| compound | space group | case | method | volume per atom [Å³/atom] | experimental value |
|---|---|---|---|---|---|
| Y$_{2}$Ca$_{2}$O$_{4}$IBr | P4mm, no. 99 | - | SevenNet-0 (machine-learned potential) | 20.8 | - |
| InIr$_{2}$Ca$_{2}$ | Immm, no. 71 | - | PET-OMAD-S (machine-learned potential) | 21.6 | - |
| ZnHgCd$_{4}$Te$_{6}$ | P3m1, no. 156 | - | DFT (PBEsol) | 33.0 | - |
| ZnHg$_{5}$Se$_{3}$Te$_{3}$ | P3m1, no. 156 | - | DFT (PBEsol) | 30.7 | - |
| NbO2 | Fm-3m | - | DFT (PBEsol) | 10.1 | NbO2 (I41/a): volume = 11.69 Å³/atom (diffraction) |
| Zn$_{6}$CuRuSr$_{2}$ | C2/m, no. 12 | - | WC | 19.8 | - |
| InS | I4/mmm, no. 139 | under 1.5 GPa pressure | DFT (PBEsol) | 21.3 | InS (Pnnm) at ambient pressure: volume = 23.29 Å³/atom (diffraction) |
| Ga2Al3N5 | Imm2 | - | DFT (PBEsol) | 10.8 | - |
| MnCaAsH | P4/nmm, no. 129 | under 15 GPa pressure | PET-OMat-S (machine-learned potential) | 12.9 | - |
| C$_{2}$N$_{2}$Te | Cmce, no. 64 | - | HSE06+D3 | 22.8 | - |
| Bi$_{3}$S$_{4}$ | C2/m, no. 12 | - | r²SCAN+rVV10 | 26.0 | - |
| WCuS$_{4}$ | P2/c, no. 13 | under 4 GPa pressure | HISS+SOC | 17.7 | - |